First-principles data

With vdW-DF-cx, we obtain for cubic FePt (Pm$\bar{3}$m, No. 221) (remark: not the ground state; doubtful: it includes the strain energy of another functional's geometry) an E$_f$ of 0.0 eV/atom. Measurements on FePt (P4/mmm) find a formation enthalpy of -45.9 kJ/mol (give or take 0.02). Calculations on Ga5AlN6 (P3m1) with r2SCAN+rVV10 yield an E$_f$ of -0.9 eV/atom. Calculations on tetragonal BaCdAsF (P4/nmm, No. 129) with SCAN (remark: doubtful: it includes the strain energy of another functional's geometry) yield an E$_f$ of -2.0 eV/atom. With DFT (PBEsol), we obtain for MgCu7O8 (Pm) (remark: doubtful) an E$_f$ of -0.7 eV/atom.